DFT-PBEsol run on niningerite (magnesium sulfide), +2.25% biaxial strain in the (111) plane, other dimensions held finished: calculated energy gap = 2.5 eV
DFT (r2SCAN) run on Al8YCs [C2/m] finished: density of states within about 0.2 eV of the Fermi energy = 0.212 states/eV per atom
DFT-PBEsol run on SnZr2Sr3O9 [P4/mmm] finished: ΔE_f = -3.0 eV per atom
DFT-PBEsol run on InAgSSe [Cc], on the lattice of AgGaSSe finished: conduction-band effective mass = 0.10 m₀
DFT-PBE run on vanadium arsenide [P6_3/mmc] (remark: doubtful) finished: mean carrier speed at the Fermi energy = 2.062 10⁵ m/s
DFT (LDA) run on ordered W0.5Mo0.5SeTe [P-6m2] finished: second-order elastic constant C33 = 69.11 GPa, second-order elastic constant C44 = 25.69 GPa, Poisson's ratio (Voigt–Reuss–Hill average) = 0.200
DFT-PBE run on Ba2SbTaO6 [P4/mmm] finished: density of states within about 0.2 eV of the Fermi energy = 0.112 states/eV per atom
rSCAN run on GaB12C2 [R-3m] finished: calculated energy gap = 0.0 eV
PET-MAD-S 1.6 (machine-learned potential) run on ordered NbAs0.25P0.75 [Cc], Cc order with 50% unlike pairs finished: shear modulus (VRH average) = 96.05 GPa, VRH-averaged elastic modulus E = 241.7 GPa, maximum zone-centre vibrational frequency of the computational cell = 378.1 cm^-1, energy relative to the C2 ordering = -1.124 meV per atom
DFT-PBEsol run on IrRuNa4O6 [C2], +1% uniaxial strain along [100] finished: first-shell Ir bond distance (max.) = 2.056 Å, avg. transverse strain ε_T = -0.289 %
DFT (r2SCAN) run on ordered Hf0.75Zr0.25O2 [P-4m2], -2% biaxial strain in the (100) plane (remark: doubtful) finished: orientationally averaged effective hole mass (harmonic average) = 1.704 m₀
r²SCAN+rVV10 run on AlB3N2Sb2 [Pmm2] finished: mean atomic volume = 17 Å³/atom
r²SCAN+D3(BJ) run on NbOBr3 [C2/m], on the lattice of PaOBr3 finished: mean NN distance = 2.324 Å, average nearest-neighbor distance at the 3-coordinate Nb site = 2.077 Å
PET-MAD-S 1.6 (machine-learned potential) run on GaBP2 [Ima2] finished: lowest q = 0 optical phonon frequency ν_opt (minus sign if imaginary) = 97.92 cm^-1
PBE+U run on Mn3Eu2O5 [Immm] finished: net spin moment = 0.0 μB per atom
DFT-PBE run on tellurium-I finished: lowest q = 0 optical phonon frequency ν_opt (minus sign if imaginary) = 81.36 cm^-1
DFT-PBE run on magnesium titanate [C2/c] finished: ΔE_f = -2.9 eV per atom; vs experiment: MgTiO3 (R-3): formation enthalpy -1576.2 kJ/mol
GFN1-xTB (tight binding) run on Ni3CoSi8 [C2/m], -0.75% biaxial strain in the (010) plane finished: mean atomic volume = 14 Å³/atom
DFT-PBE run on ordered GaP0.5As0.25Sb0.25 [R3m], on the lattice of In4P2AsSb finished: shear modulus (VRH average) = 24.08 GPa, VRH-averaged elastic modulus E = 48.16 GPa, second-order elastic constant C11 = 48.67 GPa, second-order elastic constant C12 = 2.81 GPa, second-order elastic constant C13 = -1.66 GPa, second-order elastic constant C33 = 48.29 GPa
DFT-PBEsol run on 2H-gallium phosphide, +1.5% biaxial strain in the (0001) plane (remark: without LO-TO splitting) finished: highest phonon wavenumber at q = 0 (without LO–TO splitting) = 361 cm^-1; vs experiment: unstrained GaP (F-43m): highest zone-centre phonon 364.2 cm⁻¹ (far-infrared ellipsometry)
RPBE run on PdPt3Ni4Si8 [Pm], at 5 GPa finished: density of states within about 0.4 eV of the Fermi energy = 0.274 states/eV per atom
DFT (r2SCAN) run on calcium cyanamide [R-3m] finished: mean atomic volume = 15 Å³/atom; vs experiment: volume 14.54 Å³/atom (diffraction)
DFT-PBEsol run on ordered RuSn0.25Si0.75 [R3] (remark: doubtful: the gap is so narrow that the bands may be crossed or inverted) finished: calculated energy gap = 0.0 eV
PW91+SOC run on germanium, sheet finished: density of states within about 0.2 eV of the Fermi energy = 0.152 states/eV per atom